DFT results

We ran r2SCAN+D4 on tetragonal indium gallium aluminum phosphide (In2GaAlP4) (I-4) and found that its highest zone-centre vibration of the computed cell is 437.1 cm⁻¹ and its energy of mixing from In3AlP4 and Ga3AlP4 in the I-42m structure is 4.235 meV/atom.

When orthorhombic Nb-Ag compound Nb5Ag (Cmmm) (same cell size and shape as Nb5Cu) is calculated with r2SCAN meta-GGA (remark: without LO-TO splitting), the highest zone-center phonon frequency is 245 cm-1.

When B1 barium oxide (+0.8% axial strain in the [001] direction) is calculated with r2SCAN meta-GGA (remark: without LO-TO splitting), the highest zone-center phonon frequency is 111 cm-1. Experiment gives unstrained BaO (Fm-3m) a highest zone-centre phonon of 146 cm⁻¹ (infrared TO mode).

We ran GGA-PBEsol on tetragonal Nb-Ru-Al compound NbRu5Al4 (P4/mmm) and found that its lowest optical phonon at the zone centre (negative if imaginary) is 75.59 cm⁻¹.

We ran PBEsol+DMFT on monoclinic Mn-Ir compound MnIr3 (P2/m) and found that its largest lasting moment of a d shell in the paramagnet is 3.031 μB and its largest instantaneous moment of a d shell is 3.354 μB.

We ran GFN1-xTB (tight binding) on triclinic Br1 Cl2 Cu2 Hg1 I1 (P1) (under biaxial strain of -0.8% in the (001) plane) and found that its energy relative to the unstrained cell is 0.354 meV/atom and its mean in-plane stress, positive in tension is -0.216 GPa.

We ran MACE-MPA-0 (machine-learned potential) on rhombohedral Au-Ag-Zn compound Au3AgZn4 (R-3m) (external pressure of 10 GPa) (remark: without LO-TO splitting) and found that its highest zone-center phonon frequency is 177 cm-1.

We ran AM05 on tetragonal Pt-Ni-Ag-Al compound PtNiAgAl3 (P4mm) and found that its density of states within about 0.2 eV of the Fermi level is 0.294 states/eV per atom.

We ran r2SCAN meta-GGA on CaBiO3 (R3) (at 5 GPa) and found that its volume is 14.1 Å³/atom.

When orthorhombic Ti-Ru-Al compound Ti3Ru4Al (Pmmm) is calculated with r2SCAN meta-GGA, the volume is 14.1 Å³/atom.

When cubic Sc-Ni-Cu-Zn compound ScNiCuZn (F-43m) is calculated with BEEF-vdW, the volume is 14.6 Å³/atom.

We ran GGA-PBEsol on tetragonal zirconium copper germanide (Zr2CuGe) (P4/mmm) (same cell size and shape as Ti2CuGe) (remark: doubtful) and found that its mean Fermi velocity is 3.611 10⁵ m/s.

When rhombohedral scandium indium aluminum nitride (ScIn2AlN4) (R-3m) (under biaxial strain of +3.6% in the (0001) plane) is calculated with r2SCAN meta-GGA, the volume is 11.9 Å³/atom.

When AlB2 (P6/mmm) (-1.2% uniaxial strain along [11-20]) is calculated with DFT-LDA, the lowest optical phonon at the zone centre (negative if imaginary) is 302.5 cm⁻¹.

When monoclinic Cd1 S1 Se1 Zn1 (Cm) (external pressure of 1.5 GPa) is calculated with HSE06 hybrid DFT, the computed band gap is 2.19 eV. When Cd0.5Zn0.5S0.5Se0.5 (wurtzite, P63mc) is measured, the band gap is 2.45 eV (film, 300 K, optical transmission).

When cubic Ti-Au-In compound TiAuIn (F-43m) is calculated with r2SCAN0, the computed smallest direct gap is 1.983 eV.

We ran GGA-PBEsol on monoclinic Ca-Pd-Zn-Al compound CaPd3ZnAl (P2/m) (remark: without LO-TO splitting) and found that its highest zone-center phonon frequency is 333 cm-1.

When Sr2GaNbO6 (I4/m) is calculated with GGA-PBEsol (remark: doubtful: the cell is unstable against strain in DFT), the elastic constant C11 is 287.8 GPa, the elastic constant C12 is 88.65 GPa, the elastic constant C13 is 124.8 GPa, the elastic constant C33 is 293.8 GPa and the elastic constant C44 is -59.09 GPa.

We ran r2SCAN meta-GGA on alpha-lead dioxide (Pbcn) (-0.5% axial strain in the [100] direction) and found that its lattice constant a is 5.020 Å, its lattice constant b is 5.965 Å, its lattice constant c is 5.490 Å, its density is 9.664 g/cm³, its mean distance to the nearest neighbour is 2.136 Å and its shortest distance from O to its first shell of neighbours is 2.136 Å. Experiment gives PbO2 (Pbcn) a = 4.947, b = 5.951, c = 5.497 Å (diffraction, on the paper's own axes). Experiment gives unstrained PbO2 (α, columbite, Pbcn) a density of 9.8 g/cm³ (X-ray density).

We ran HISS on orthorhombic zirconium hafnium nitride (Zr2HfN3) (Immm) and found that its computed band gap is 0.00 eV.

We ran vdW-DF-cx on Cu2ZnSnS4 (I-4) (-3% uniaxial strain along [001]) and found that its energy relative to the unstrained cell is 2.586 meV/atom and its uniaxial stress, positive in tension is -1.288 GPa.

When monoclinic Bi2 In1 Sb1 Te6 (Cm) is calculated with DFT-LDA, the volume is 31.9 Å³/atom.

When tetragonal Bi1 O1 Se1 (I4/mmm) is calculated with GGA-PBEsol, the bulk modulus is 78 GPa.

When monoclinic Hf-In compound HfIn (P2_1/m) is calculated with BLYP, the computed band gap is 0.00 eV.